Computed values

PBE run on α-Si3N4, C_N (site 4 of 4), 1 in 16 (remark: doubtful: it includes the strain energy of another functional's geometry) finished: energy of substitution = 3.67 eV
PBEsol run on ordered Cd0.5Hg0.5Te (Cm, No. 8) finished: mean atomic volume = 34.2 A^3/atom
PBE run on ordered ZnIn0.5Al1.5O4 (Cm, No. 8), Li_Zn (site 2 of 2), 1 in 4 finished: a-axis length = 17.18 Å, b = 3.166 Å, c-axis length = 5.524 Å, average distance from the dopant site to its 4 nearest neighbors = 1.974 Å, change in average atomic volume = -1.065 %
PBE0 run on CoNiTi2O6 (R3), neutral Ti vacancy (site 2 of 2), 40-atom cell (remark: not the ground state) finished: calculated energy gap between occupied and unoccupied states = 3.160 eV, net spin magnetisation per cell = 20 Bohr magnetons, maximum local spin moment = 2.941 Bohr magnetons
PBE run on TiIrSi2 (P21/m, No. 11), (010) surface, 6.0 Å film (remark: doubtful: it includes the strain energy of another functional's geometry) finished: γ_surf = 1.44 J/m^2
r2SCAN run on ordered Mg0.2Zn0.8S (R3m, No. 160) finished: E_f = -1.11 eV per atom
PBE run on YNbO4 (P2/c, No. 13), Ti_Y, 1 in 4 finished: net spin magnetisation per cell = 0.999 Bohr magnetons, maximum local spin moment = 0.786 Bohr magnetons
r2SCAN run on RbThCuS3 (Cmcm) finished: a-axis length = 4.102 Å, b = 14.57 Å, c-axis length = 10.60 Å [expt.: a = 4.089, b = 14.451, c = 10.532 Å (single crystal, single-crystal X-ray diffraction, on the paper's own axes)]
PBE run on Al3P2As (Imm2, No. 44), (010) surface, 17.8 Å film finished: ionisation energy = 5.47 eV
PW91 run on Ag2CuSn (Pmn21, No. 31), (100) surface, 9.2 Å film finished: D(E) averaged from about 0.2 eV below to about 0.2 eV above E_F = 0.268 states/eV per atom
PBE+D3(BJ) run on Sn3GeO8 (Immm), neutral Sn vacancy (site 2 of 2), 24-atom cell finished: net spin magnetisation per cell = 3.989 Bohr magnetons, maximum local spin moment = 0.373 Bohr magnetons
MACE-MPA-0 (machine-learned potential) run on PdSi (P213, No. 198), (001) surface, 4.8 Å film finished: γ_surf = 0.66 J/m^2
PBEsol run on PbBi (P4/mmm, No. 123), (110) surface, 4.9 Å film finished: average nearest-neighbor distance ⟨d_NN⟩ = 3.188 Å, z_max − z_min of the slab's atomic positions = 2.158 Å, separation of the closest pair of atoms = 3.118 Å
r2SCAN run on ordered TiGa0.5Al0.5 (Pmmm, No. 47), (110) surface, 4.6 Å film finished: work function = 4.35 eV
r2SCAN run on TaSi3C4 (P3m1), (11-20) surface, 7.8 Å film (remark: doubtful: it includes the strain energy of another functional's geometry) finished: γ_surf = 2.35 J/m^2
HSE06 run on InAlO3 (R32, No. 155), Cd_Al, 25% Cd finished: calculated width of the largest electronic gap close to E_F = 2.980 eV, calculated energy gap between occupied and unoccupied states = 0.000 eV, net spin magnetisation per cell = 1 Bohr magnetons, maximum local spin moment = 0.148 Bohr magnetons
r2SCAN+D3(BJ)-ATM run on Mg2SeS (P4/mmm) finished: mean atomic volume = 18.8 A^3/atom
PBEsol run on PbCdSSe (R3m) finished: electron band mass = 0.21 mₑ
PBEsol run on TaW2N3 (R32, No. 155), Bi_Ta, under +2% of biaxial strain in the (0001) plane, 1 in 4 finished: energy of substitution = 6.06 eV
PBEsol run on SbNbSe4, Pb substituting for Sb in a sheet, under +3% of biaxial strain in its plane, 25% Pb finished: D(E) averaged from about 0.4 eV below to about 0.4 eV above E_F = 0.261 states/eV per atom
r2SCAN+D3(BJ) run on InGaAlP3 (Cm, No. 8), (010) surface, 3.9 Å film finished: electron affinity χ = 3.58 eV
PBEsol run on ordered ThSi0.5Ge0.5 (Pmc21, No. 26), (010) surface, 5.9 Å film finished: work function = 3.27 eV
r2SCAN run on Mg3Sc (Pm-3m, No. 221) (remark: doubtful: it includes the strain energy of another functional's geometry) finished: E_f = -0.04 eV per atom
r2SCAN run on CuRh2Se4 (I41/amd, No. 141), neutral V_Se, 28-atom cell, from the pure elements finished: formation energy E_f = 2.19 eV
r2SCAN+D3(BJ)-ATM run on CdI2-type TiTe2 finished: E_f = -0.83 eV per atom [expt.: formation enthalpy = -50.9 kcal/mol]
PBEsol run on MoP (P-6m2), (11-20) surface, 4.8 Å film finished: average nearest-neighbor distance ⟨d_NN⟩ = 2.393 Å, z_max − z_min of the slab's atomic positions = 3.675 Å, separation of the closest pair of atoms = 2.333 Å
PET-OMat-S (machine-learned potential) run on HfGeSi4N8 (I-4, No. 82) (remark: doubtful: the cell and its end members may not have kept one structure) finished: excess enthalpy over a mechanical mixture of I-42d GeSi2N4 and I-42d HfSi2N4 = 55.65 meV atom⁻¹
HSEsol run on ordered Cd0.5Hg0.5Cl2 (C2/m, No. 12) finished: calculated lowest direct bandgap = 3.745 eV
PBEsol run on hexagonal WN (P-6m2, No. 187), (11-20) surface, 7.2 Å film finished: D(E) averaged from about 0.2 eV below to about 0.2 eV above E_F = 0.625 states/eV per atom
r2SCAN run on TiCrN2 (P4/mmm, No. 123), Ni_Cr, 1 in 8 finished: energy of substitution = 1.70 eV
r2SCAN run on ZrO2 (P42/nmc, No. 137), neutral Zr_i, 24-atom cell finished: maximum host-atom displacement Δr_max = 0.191 Å
PBEsol run on Ni2CuSn (Ama2) finished: a-axis length = 4.242 Å, b = 9.209 Å, c-axis length = 5.251 Å, calculated density = 9.703 g/cm3, average nearest-neighbor distance ⟨d_NN⟩ = 2.534 Å, separation of the closest pair of atoms = 2.508 Å